w-BN (space group P63mc) by GW (G₀W₀@LDA) => calculated band gap 7.03 eV [measured: BN (h-BN, P63/mmc): band gap = 5.97 eV (approximate)]
MoReTe4 (space group P-6m2) by HSEsol => calculated band gap 0.00 eV
ordered Hf0.5Zr0.5GeO4 (space group I-4), at 5 gigapascals by MS2 => calculated band gap 4.31 eV
fluorite-type SrCl2 (space group Fm-3m) by GW (G₀W₀@PBE) => calculated band gap 7.55 eV [measured: band gap = 7.5 eV]
Ba2ScTaO6 (space group Pmm2), -3% biaxial strain in the (010) plane by B3LYP => calculated band gap 2.70 eV [measured: unstrained Ba2ScTaO6 (Fm-3m): band gap = 4.66 eV (powder, diffuse reflectance)]
PtCoPd6 (space group R-3m), lattice fixed to that of PtCoNi6 by GGA-PBEsol => calculated band gap 0.00 eV
BaPbN2C2S2Cl2 (space group Pm), -0.8% uniaxial strain along [010] by GGA-PBEsol => calculated band gap 2.81 eV
ZrSnPtSe6 (space group R3), +1.6% biaxial strain in (0001), no Poisson relaxation by HSE06@PBE => calculated band gap 1.03 eV